Na5BrCl4 (R-3m) by r²SCAN -> r2SCAN high-frequency relative permittivity 2.48
CaAgSb (Pnma) by a calculation of effective masses (r2SCAN on HSE06's structure, without spin-orbit coupling) -> avg. m_h* 0.18 m_0, DOS effective mass of electrons m_de 1.18 m_0, m*_e along the lightest axis 0.33 m_0, maximum directional electron effective mass 1.57 m_0, vertical energy gap from the conduction band edge to the next band up 0.00 eV, hole density-of-states effective mass 0.23 m_0; vs experiment: hole mass 0.5 m_e (polycrystal, 323 K, Seebeck and Hall data)
BN (F-43m) by r²SCAN -> bulk modulus B 392 GPa; vs experiment: bulk modulus 387 GPa (cubic)
ZnBe4Se5 (R3m) by r²SCAN -> decomposition energy (negative if stable) 33 meV per atom
TlIF6 (R-3) by r2SCAN+rVV10 -> net spin moment 0.00 μ_B/atom
Ga(NH2)F2 (C2/m) by HSE06+D3 -> atomic volume 10.5 A^3/atom
Cs2PtP2 (Cmcm) by r2SCAN, of the electrons alone, at long wavelengths -> n_max − n_min 0.832, refractive index (RI) 2.615
CsPt3Pb4 (R-3m) by a learned potential, which relaxed it where DFT didn't -> equilibrium volume predicted by a machine-learned interatomic potential 30.63 A^3/atom, energy of formation from structural optimisation using only a machine-learning force field -0.165 eV/atom, E_hull (ML potential only, no DFT relaxation) 63 meV per atom
Pd3C2O2 (P-31m), wavelength: 775, thickness: 10 by r2SCAN+rVV10 -> lowest principal plasma energy 0.10 eV, ratio of the two largest principal plasma energies (smaller/larger) 1, optical reflectivity at a wavelength of 775 nm 40 %, plasmonic figure of merit −ε′/ε″ at 775 nm 0.00, CIELAB L* 69, a* -2
Bi2O2(C4O4) (C2/m) by r2SCAN+rVV10 -> mass per unit volume 6.11 g/cm^3, decomposition energy (negative if stable) 322 meV per atom, atomization energy per atom 5.27 eV/atom
Cs2K2ZnP2 (R-3m) by r2SCAN+rVV10, from the elastic constants -> longitudinal elastic wave velocity of the polycrystalline aggregate 3.01 km s⁻¹, transverse elastic wave velocity v_t of the polycrystalline material 1.65 km s⁻¹, Debye temperature θ_D calculated from elastic constants 160 K
Ca3Y5Cu2Zn2 (Pm) by r²SCAN -> mass per unit volume 4.29 g/cm^3, decomposition energy (negative if stable) 72 meV per atom, atomization energy per atom 3.27 eV/atom, Fermi-level density of states 0.69 per eV per atom
Zr4CuSi (I422) by r²SCAN -> calculated E_gap 0.00 eV
SrHgSbH (P-3m1), element: Sr by PBEsol, harmonic -> lowest zone-centre optic phonon wavenumber calculated with PBEsol (negative when imaginary) 44 cm-1, PBEsol maximum zone-center phonon frequency without the nonanalytic term 1261 cm-1, PBEsol frequency of the softest cell-doubling mode (negative values denote imaginary modes) 24 cm-1, PBEsol frequency of the most unstable phonon mode (negative, or 0 if no mode is unstable) 0 cm-1, upper edge of the PBEsol phonon spectrum 1264 cm-1, ⟨ω_ph⟩ from PBEsol 267 cm-1
CsScSn (P63/mmc) by r²SCAN -> atomic volume 45.1 A^3/atom
LiZrIn2 (Cmmm) by r²SCAN -> formation energy from the elements -0.38 eV/atom
CsSb2F7 (Fmm2) by r²SCAN -> formation energy from the elements -2.61 eV/atom
KMgP (P4/nmm) by r2SCAN+rVV10 (remark: without LO-TO splitting) -> top zone-centre optical mode 349 cm-1
YPt2Si2 (P4/nmm) by r²SCAN -> net spin moment 0.00 μ_B/atom
LaAuSb2 (P4/nmm) by r²SCAN -> mass per unit volume 9.07 g/cm^3, decomposition energy (negative if stable) 39 meV per atom, atomization energy per atom 3.98 eV/atom, Fermi-level density of states 0.24 per eV per atom
beta-LuAlB4 by r2SCAN+rVV10 -> atomic volume 9.7 A^3/atom; vs experiment: volume 9.88 Å³/atom (298 K, diffraction)
Ba3Sc2O5Cl2 (I4/mmm) by HSE -> bandgap calculated with the HSE06 hybrid functional 5.20 eV
Li2Be3Si (P312) by r²SCAN -> atomic volume 13.2 A^3/atom
AgCrSe2 (R3m) by r2SCAN+rVV10 -> average electron effective mass 0.52 m_0